CaTiN₂ (space group No. 59) by BLYP => volume 14 Å³ per atom; vs measured: volume = 13.41 Å³/atom (293 K, diffraction)
Ba₂SO (space group No. 51), P2/m chemical order, 50% hetero-pairs by SevenNet-l3i5 (machine-learned potential) => volume 27 Å³ per atom
chalcopyrite silver gallium ditelluride, +1% [110] uniaxial strain by r²SCAN => volume 31 Å³ per atom; vs measured: unstrained AgGaTe2 (I-42d): volume = 29.51 Å³/atom (diffraction)
Hf₄TaN₄ (space group No. 87) by TM => volume 12 Å³ per atom